First-principles data

HSE06 gives Cu3PSe4 [Pmn21, no. 31] a computed band-gap energy of 1.07 eV. Experiment gives it a band gap of 1.35 eV (optical band gap). HSE06 gives SnPdS [Pca21, no. 29] a computed band-gap energy of 0.35 eV. HSE06 predicts that Pt2CsTe3 [R-3m, no. 166] has a computed band-gap energy of 1.11 eV. r2SCAN gives HfTaCo3Ga [Cmc21] a computed band-gap energy of 0.00 eV. rev-vdW-DF2 predicts that PtGe2Te2I2Cl2 [P-3m1, no. 164] has a computed band-gap energy of 0.70 eV. HSE06 gives CaBe2N2H6F6 [P-3, no. 147] a computed band-gap energy of 8.80 eV. PBEsol predicts that Sr2Zr11CdAl2Bi2 [I4/mmm] has a computed band-gap energy of 0.00 eV. r2SCAN predicts that Nd4Si2O7Te2Se [I41/amd, no. 141] (remark: 4f levels left out) has a computed band-gap energy of 2.60 eV.